First-principles data

Crystal & Symmetry & Case & expt. & Theory & Remark & Result \\
\hline
tetragonal hafnium diantimonide (HfSb2) & I4/mmm & - & HfSb2 (Pnnm): volume 24.00 Å³/atom (diffraction) & r2SCAN & - & cell volume per atom 22.8 Å³/atom \\
tetragonal Fe3 Sc1 Ta1 Ti1 & I4/mmm & - & - & LDA & doubtful: it includes the strain energy of another functional's geometry & formation energy referenced to the P4/mmm phases of ScTi2Fe3 and ScTa2Fe3 -38.19 meV/atom \\
Ca3BPO3 & P63/mmc & - & - & r2SCAN & - & wavenumber of the lowest-lying optical phonon at the Brillouin zone centre (negative if imaginary) 83.24 cm-1; average high-frequency dielectric constant 4.562; orientationally averaged refractive index in the long-wavelength limit 2.136; birefringence n_∥ − n_⊥ relative to the optic axis -0.118 \\
monoclinic B2 O5 Sr1 Zn1 & C2 & - & - & RPA@r²SCAN & - & formation energy from the elements -2.67 eV atom⁻¹ \\
tetragonal calcium silicon nitride (CaSiN2) & I-42d & - & - & LDA & - & formation energy from the elements -1.62 eV atom⁻¹ \\
rhombohedral Al1 Ga4 N4 P1 & R3m & - & - & PBEsol & - & wavenumber of the lowest-lying optical phonon at the Brillouin zone centre (negative if imaginary) 63.67 cm-1 \\
rhombohedral gallium antimonide (GaSb) & R-3m & under uniaxial strain of +1% in the [0001] direction & - & r2SCAN & - & energy relative to the unstrained structure 0.930 meV/atom; uniaxial stress (+ tensile, − compressive) 1.007 GPa \\
monoclinic Ag1 Au2 Na1 Se2 & C2/m & - & - & PBEsol & doubtful & average electron effective mass 0.31 m_e \\
monoclinic Hf5 In1 N4 & Pm & - & - & rVV10 & - & mass per unit volume 12.07 g/cm^3; average distance from each atom to its closest neighbor 2.280 angstrom; unit-cell parameter a 5.580 angstrom; cell length b 3.249 angstrom; lattice parameter c 8.302 angstrom; ∠(a, c) of the conventional cell 103.6 deg \\
orthorhombic Mn1 Pt5 & Cmmm & - & - & PBEsol & - & formation energy from the elements -0.21 eV atom⁻¹ \\
KZnP & P63/mmc & - & - & r2SCAN & - & formation energy from the elements -0.59 eV atom⁻¹ \\
cubic Be4 O1 Se3 & P-43m & under uniaxial strain of -2% in the [110] direction & - & r2SCAN & - & ε_s 9.6 \\